Simulation summary

GGA-PBEsol predicts that ordered Hf0.5Zr0.5N in P-6m2 (-1.2% (0001) biaxial strain) has a calculated energy gap of 0.00 eV.

GW (G0W0@PBE) gives thallium chloride (TlCl) in Fm-3m ([001] axis strained uniaxially by +2.25%) a calculated energy gap of 4.00 eV. Experimentally, unstrained TlCl (CsCl structure, Pm-3m) has a band gap of 3.25 eV (4.2 K, indirect, X6+ to R6-).

HSE06@PBE predicts that In2Ga4P5As in Cm (-2.4% uniaxial strain along [100]) has a calculated energy gap of 1.49 eV.

GGA-PBEsol gives SnWS3Se in Ima2 a calculated energy gap of 0.00 eV.

GGA-PBEsol gives L12 PdCu3 in Pm-3m (+2% (111) biaxial strain) a calculated energy gap of 0.00 eV. As measured, unstrained PdCu3 (Fm-3m) has a band gap of 0 eV (a metal, no gap).

GGA-PBE predicts that Ni2Ge in P63/mmc (-2% biaxial strain in the (0001) plane) has a calculated energy gap of 0.00 eV.

GW (G0W0@PBE) predicts that Mo2SSe2Te in P3m1 (+1% biaxial strain in the (0001) plane) (remark: doubtful) has a calculated energy gap of 0.49 eV.

WC predicts that manganese cadmium gallium carbide (Mn6CdGaC2) in P4/mmm has a calculated energy gap of 0.00 eV.

HSE06@PBE predicts that barium tin hafnium oxide (BaSnHf2O6) in P4/mmm has a calculated energy gap of 4.27 eV.

HSE06 predicts that wurtzite CdS in P63mc has a calculated energy gap of 2.24 eV. In experiments on CdS (P63mc), the band gap is 2.42 eV (bulk).

GGA-PBE predicts that Pb2ZrTiO6 in Pmm2 (started as Pmm2) has a calculated energy gap of 2.36 eV.

GW (G0W0@PBE) predicts that GaBAs2 in P-4m2 has a calculated energy gap of 0.98 eV.

RPBE gives a 2D form of GaSbSe3 a calculated energy gap of 0.54 eV.

LDA predicts that KInSe2 in I-42d has a calculated energy gap of 1.20 eV. Measurements on KInSe2 (C2/c) find a band gap of 2.71 eV (film, UV/visible spectroscopy).

HSE06@PBE predicts that a 2D form of In3GaSe3S (-2.4% in-plane biaxial strain) has a calculated energy gap of 2.64 eV.

revPBE gives a 2D form of vanadium molybdenum sulfide (VMo2S6) (using the VSn2S6 cell parameters) a calculated energy gap of 0.00 eV.